Calculated properties

Compound & Space group & Case & Functional & Result & measured \\
\hline
CaNi$_{2}$Si$_{2}$ & I4/mmm, No. 139 & - & GGA-PBEsol & electronic density of states near the Fermi level (within about 0.2 eV) 0.573 states/eV per atom; shear modulus (VRH average) 58.28 GPa; polycrystalline Young's modulus (Hill) 149.6 GPa; C$_{11}$ 200.0 GPa; C$_{12}$ 52.37 GPa; C$_{13}$ 87.63 GPa & - \\
LiNbO2 & P63/mmc & -1.5% biaxial strain in the (0001) plane & GGA-PBEsol & lowest zone-center optical phonon frequency (negative if imaginary) 73.96 cm^-1; lattice thermal conductivity (κ$_{xx}$ + κ$_{yy}$ + κ$_{zz}$)/3 at 300 K 30.98 W/(m·K); lattice thermal conductivity perpendicular to the c axis at 300 K 43.56 W/(m·K); κ$_{ph}$ ∥ c at 300 K 5.817 W/(m·K); lattice thermal conductivity (κ$_{xx}$ + κ$_{yy}$ + κ$_{zz}$)/3 at 300 K with one isotope per element 31.55 W/(m·K) & - \\
MgO & Fm-3m & -1.5% biaxial strain in the (001) plane, other dimensions held & PBE+D3(BJ) & ΔE vs. the undeformed cell 5.605 meV per atom; average in-plane normal stress (+ tensile, − compressive) -6.643 GPa & - \\
β-LiAl & Fd$\bar{3}$m, No. 227 & +2% biaxial strain in the (001) plane, other dimensions held & r²SCAN & room-temperature resistivity 38.7 μΩ·cm & unstrained LiAl (Fd-3m): resistivity 27 μΩ cm (295 K) \\
MgSb2 & I4/mcm & - & GGA-PBEsol & lowest zone-center optical phonon frequency (negative if imaginary) -41.36 cm^-1 & - \\
pyrite-type RuS$_{2}$ & Pa$\bar{3}$, No. 205 & - & GGA-PBEsol & mean atomic volume 14.5 Å³/atom & volume 14.72 Å³/atom (diffraction) \\
In5Sn & R32 & - & PET-MAD-S 1.6 (machine-learned potential) & mean atomic volume 26.3 Å³/atom & - \\
fluorite-type SrF$_{2}$ & - & - & GGA-PBEsol & mean atomic volume 16.0 Å³/atom & volume 16.26 Å³/atom (diffraction) \\
C15 SrRh$_{2}$ & - & - & GGA-PBEsol & ρ$_{calc}$ 8.804 g/cc; average nearest-neighbour interatomic distance 2.850 angstrom; a-axis lattice constant 7.622 angstrom; mean bond length between the Sr site and its 16 nearest neighbours 3.195 angstrom & density 8.605 g/cm³ (Cu2Mg type (C15)), a = 7.706 Å (MgCu2 type, melted in iron crucible under helium) \\
ZrSnS4 & I-4 & - & GGA-PBEsol & mean atomic volume 27.9 Å³/atom & - \\
half-Heusler TaRuSb & - & - & GGA-PBEsol & bulk modulus B 195 GPa & - \\
TiSiC & I-4m2 & - & GGA-PBEsol & lowest zone-center optical phonon frequency (negative if imaginary) -179.8 cm^-1 & - \\